First-principles data

intermetallic IrCu (P-6m2, hexagonal), +1.5% (0001) biaxial strain | DFT-PBEsol | cell volume per atom 13.3 Å³ per atom
4H-silicon carbide, +4.5% (0001) biaxial strain | DFT-PBEsol | cell volume per atom 11.3 Å³ per atom [experimental value: unstrained SiC (24-layer polytype, R3m): volume 10.37 Å³/atom (diffraction)]
Ba2RuTaO6 (Fm-3m) | SevenNet-l3i5 (machine-learned potential) | cell volume per atom 13.8 Å³ per atom
barium titanium niobium oxide (Ba2TiNbO6) (P4/mmm, tetragonal) | DFT-PBEsol | cell volume per atom 13.2 Å³ per atom
CdMgBr2I2 (Pmm2) | PBE+D3(BJ) | cell volume per atom 35.9 Å³ per atom
tantalum pentoxide (P-1, triclinic) | AM05 | cell volume per atom 13.8 Å³ per atom [experimental value: Ta2O5 (Pmmm): volume 12.73 Å³/atom (diffraction)]
GeSc2Te4 (Cccm, orthorhombic) | SevenNet-0 (machine-learned potential) | cell volume per atom 29.8 Å³ per atom
MoS3Se5W3 (P3m1, trigonal), uniaxial [11-20] strain of -1% | PBE+D3(BJ) | cell volume per atom 18.8 Å³ per atom
Ge3O8Zr (P2/m, monoclinic) | DFT-PBE | cell volume per atom 10.6 Å³ per atom
tin silicide (SnSi4) (R3m, rhombohedral) | PET-OMat-S (machine-learned potential) | cell volume per atom 23.2 Å³ per atom
Bi4Se3Te (R-3m, rhombohedral), +1% (0001) biaxial strain | DFT-PBEsol | cell volume per atom 28.3 Å³ per atom
Pt2S7SeSn2 (Cm, monoclinic), uniaxial [010] strain of -2% | DFT-PBE | cell volume per atom 23.1 Å³ per atom
intermetallic Zr2Ag (Cmcm, orthorhombic) | DFT-PBE | cell volume per atom 20.9 Å³ per atom [experimental value: Zr2Ag (I4/mmm): volume 21.08 Å³/atom (diffraction)]
CdI2-type tin diselenide, -1% (0001) biaxial strain | DFT (LDA) | cell volume per atom 24.5 Å³ per atom [experimental value: unstrained SnSe2 (P-3m1): volume 25.74 Å³/atom (diffraction)]
AsO3Pb (Fm-3m, cubic), under 2 GPa | MACE-MPA-0 (machine-learned potential) | cell volume per atom 13.1 Å³ per atom
GaAl2As3 (Imm2) | DFT (LDA) | cell volume per atom 22.4 Å³ per atom
scandium indium oxide (ScInO3) (R3c, rhombohedral), +1.5% (10-10) biaxial strain | DFT-PBEsol | cell volume per atom 12.4 Å³ per atom
barium cobalt bismuth oxide (BaCo2Bi2O) (P4/mmm, tetragonal), -0.75% (001) biaxial strain | MACE-MPA-0 (machine-learned potential) | cell volume per atom 24.6 Å³ per atom
aluminum vanadium carbide (AlVC2) (P3m1, trigonal), -1% (0001) biaxial strain | DFT-PBEsol | cell volume per atom 10.3 Å³ per atom
Zn2TeSe (P-6m2), at 3 GPa | CHGNet 0.3.0 (machine-learned potential) | cell volume per atom 26.0 Å³ per atom
Al2As4Ga3Sb (R3m, rhombohedral) | GFN1-xTB (tight binding) | cell volume per atom 24.0 Å³ per atom
B27 titanium monosilicide, uniaxial [001] strain of +1% | DFT (r2SCAN) | cell volume per atom 14.8 Å³ per atom
intermetallic HfNbCr2Mo4 (P4/mmm, tetragonal), uniaxial [001] strain of +2% | DFT-PBEsol | cell volume per atom 15.1 Å³ per atom
hafnium zirconium nitride (Hf3Zr2N5) (R-3m, rhombohedral), uniaxial [1-100] strain of -1% | DFT (r2SCAN) | cell volume per atom 11.7 Å³ per atom